Calculated properties

InBr [#63] / HSE06 / volume per atom: 33.9 A^3/atom; vs experimental value: volume 32.67 Å³/atom (diffraction)
HfGeO₄ [#88] / PBEsol / volume per atom: 10.2 A^3/atom; vs experimental value: volume 10.34 Å³/atom (diffraction)
Zn₃CdSeTe₃ [#25], at the lattice parameters of MgZn₃SeTe₃ / B1WC / calculated lowest direct bandgap: 1.861 eV
Ge₂BO₃Br [#150] / PBEsol / ΔHf: -1.54 eV/atom
FeTe₅ [#12] / PBEsol / ΔHf: 0.07 eV/atom
AlCdNO [#26] / LDA / calculated lowest direct bandgap: 1.533 eV
W₃TiCN₃ [#187] / HSE06 (remark: doubtful: it includes the strain energy of another functional's geometry) / ΔHf: -0.69 eV/atom
Cs3VO4 [Imm2] / HISS / volume per atom: 23.9 A^3/atom
orthorhombic SiS2 [Ibam] / PBEsol+D3(BJ) (remark: doubtful: it relaxed to a cell whose proportions differ from the given one's by over 8%) / volume per atom: 22.0 A^3/atom; vs experimental value: volume 24.65 Å³/atom (diffraction)
MoFr₂OI₅ [#107], ε_[110] = -3%, uniaxial / LAK (remark: not the ground state) / calculated band gap: 1.14 eV
RbHPo [Amm2] / HSE06 / calculated band gap: 0.00 eV
Al₃Ga₂As₅ [#8], under an applied pressure of 2 GPa / PBEsol / distance from arsenic to the furthest atom in its first coordination sphere: 2.438 Å / ΔV/V: -2.616 %